First-principles data

We ran SCAN on 1T-WSe2 (remark: doubtful: it includes the strain energy of another functional's geometry) and found that its formation energy is -0.21 eV per atom. Experiment gives WSe2 (P63/mmc) a formation enthalpy of -190 kJ/mol (at 298 K). We ran MACE-MPA-0 (machine-learned potential) on CuPtK5O2 (P4/mmm) and found that its formation energy is -0.66 eV per atom. When CrNb3Zr2 (R-3m) is calculated with PET-OMat-S (machine-learned potential), the formation energy is 0.04 eV per atom. When C24H20ClNO2S2 (P-1) is calculated with HSE06+D3(BJ) (remark: doubtful: it includes the strain energy of another functional's geometry), the formation energy is -0.07 eV per atom.